Calculated properties

revPBE gives alpha-bismuth triborate (#5) (remark: it relaxed far from the starting structure) a total (electronic + ionic) dielectric constant of 8.2. As measured, it has a static permittivity of 13.8 (α, single crystal, 298 K, component eps33, constant stress). r2SCANh predicts that GdFeO3-type barium zirconium sulfide has a lattice parameter a of 7.121 Å, a lattice constant b of 10.015 Å and a cell parameter along the c axis of 7.029 Å. When BaZrS3 (Pnma) is measured, a = 7.053, b = 9.973 Å (orthorhombic distorted perovskite (GdFeO3 type), powder, Pnma setting, X-ray diffraction, on the paper's own axes). PBE predicts that selenium dioxide (SeO2) (#135) has a calculated band-gap energy of 3.37 eV. vdW-DF2 gives bcc iron (#229) an elastic stiffness c33 of 230 GPa, an elastic stiffness c44 of 72.3 GPa and an elastic stiffness c66 of 72.3 GPa. Measurements on Fe (Im-3m) find a C44 of 117 GPa (298 K, ambient conditions). PBE+U predicts that orthorhombic holmium orthoferrite has an average volume per atom of 11.5 Å^3/atom. As measured, it has a volume of 11.22 Å³/atom (diffraction). HSE06 gives Ag2Nb(S2)(P2S6) (#62) (r2SCAN-optimized structure) a calculated smallest direct band-gap energy Eg,dir of 2.70 eV. HSE06 predicts that hexagonal perovskite Ba3MgSb2O9 has a total (electronic + ionic) dielectric constant of 19.2. Experimentally, Ba3MgSb2O9 (P63/mmc) has a static permittivity of 21.5 (ceramic, at 5.1 GHz). r2SCAN+rVV10 gives FeB-type YPt an E_coh of 6.55 eV per atom. HSEsol gives Ru2Ge3 (P-4c2) a formation enthalpy of -0.52 eV per atom. rVV10 predicts that tetragonal YLF has a longitudinal sound velocity of 5.74 km s⁻¹, a transverse sound velocity vt of 2.92 km s⁻¹ and a ΘD of 421 K. HSE06 predicts that calcium metavanadate (CaV2O6) (#12) (r2SCAN-optimized structure) (remark: it relaxed far from the starting structure) has a calculated smallest direct band-gap energy Eg,dir of 4.53 eV. PBE gives rock-salt CaS (Fm-3m) a lattice parameter a of 5.711 Å. In experiments on CaS (Fm-3m), a = 5.69 Å (cubic). r2SCAN+D3 predicts that LiNb3O8 (P21/c) has a formation enthalpy of -2.87 eV per atom. r2SCAN+D4 gives B2 TiCo (#221) a bulk modulus of 164 GPa. Experiment gives TiCo (Pm-3m) a bulk modulus of 154 GPa. vdW-DF-cx gives trirutile-type nickel tantalate an average volume per atom of 11.2 Å^3/atom. Experimentally, NiTa2O6 (P42/mnm) has a volume of 11.33 Å³/atom (diffraction). DD-r2SCANH with spin-orbit coupling predicts that strontium metatantalate (SrTa2O6) (#62) (r2SCAN-optimized structure) has a calculated smallest direct band-gap energy Eg,dir of 5.70 eV. When it is measured, the band gap is 4.4 eV (orthorhombic). r2SCAN, corrected for spin-orbit coupling gives LiSn2As2 (#166) a formation enthalpy of -0.29 eV per atom. r2SCAN gives PbVO2(SeO3)F (#61) a formation enthalpy of -1.85 eV per atom. r2SCAN predicts that rutile magnesium fluoride (#136) has a total (electronic + ionic) dielectric constant of 5.1. Experiment gives MgF2 (P42/mnm) a static permittivity of 5.5. MS2 predicts that barium chromate (BaCrO4) (#62) (remark: from a calculation that gave no moduli) has an elastic stiffness c11 of 88.2 GPa, an elastic stiffness c12 of 44.2 GPa, an elastic stiffness c13 of 39.0 GPa, an elastic stiffness c33 of 102 GPa, an elastic stiffness c44 of -0.9 GPa and an elastic stiffness c66 of 15.3 GPa. BEEF-vdW predicts that NaInSe2 (R-3m) has a formation enthalpy of -0.81 eV per atom. PBEsol gives cubic Cs2KMnF6 a magnetic moment per atom of 0.40 μB/atom. MS2 predicts that Li4GeS4 (Pnma) has an average volume per atom of 18.3 Å^3/atom. Experimentally, it has a volume of 18.59 Å³/atom (diffraction). RPBE gives hexaindium heptasulfide (In6S7) (#11) an average volume per atom of 25.4 Å^3/atom. Experiment gives In6S7 (P21/m) a volume of 22.86 Å³/atom (diffraction).